Simulation summary

HSE predicts that monoclinic UNbO$_{4}$(OH)$_{2}$ (Pc, no. 7) has a theoretical E$_{g}$^dir of 3.51 eV. r²SCAN gives rhombohedral MnMoF$_{6}$ (R$\bar{3}$, no. 148) a theoretical E$_{g}$^dir of 0.70 eV. HSE predicts that cubic Fr$_{2}$TeAt$_{6}$ (Fm$\bar{3}$m, no. 225) has a theoretical E$_{g}$^dir of 1.50 eV. r²SCAN+rVV10 predicts that monoclinic Tl$_{2}$HgI$_{4}$ (P2$_{1}$/c, no. 14) has a theoretical E$_{g}$^dir of 2.28 eV. r²SCAN predicts that monoclinic TiTc$_{2}$O$_{6}$ (P2$_{1}$/c, no. 14) has a theoretical E$_{g}$^dir of 0.65 eV. HSE predicts that Hg3ICl (I4mm) has a theoretical E$_{g}$^dir of 2.24 eV. HSE predicts that ZnBe(CO3)2 (I-42d) has a theoretical E$_{g}$^dir of 5.41 eV and a density ρ of 3.01 g cm⁻³. r²SCAN predicts that rhombohedral diiron nickel tetraoxide (R3m, no. 160) has a theoretical E$_{g}$^dir of 0.96 eV. r²SCAN+rVV10 gives orthorhombic Sr$_{2}$Mn$_{2}$SbAs$_{3}$ (Imm2, no. 44) a theoretical E$_{g}$^dir of 0.35 eV. HSE predicts that monoclinic KLaGeSe$_{4}$ (P2$_{1}$, no. 4) has a theoretical E$_{g}$^dir of 2.59 eV. r²SCAN+U predicts that monoclinic Li$_{2}$Co$_{2}$GeO$_{5}$ (Cc, no. 9) has a theoretical E$_{g}$^dir of 2.36 eV. HSE gives spinel MgSc2Se4 (Fd-3m) a theoretical E$_{g}$^dir of 2.02 eV. Measurements on it find a band gap of 2.3 eV (powder, optical absorption). r²SCAN gives tetragonal Cs$_{3}$Hf$_{2}$F$_{11}$ (I4/mmm, no. 139) a theoretical E$_{g}$^dir of 7.88 eV. HSE predicts that RhO(OH) (Pmn21) has a theoretical E$_{g}$^dir of 3.22 eV. GGA-PBE gives cubic cesium hexachloroselenate(IV) (Fm$\bar{3}$m, no. 225) a theoretical E$_{g}$^dir of 2.87 eV. HSE gives hexagonal Li$_{5}$NS (P$\bar{6}$m2, no. 187) a theoretical E$_{g}$^dir of 2.83 eV.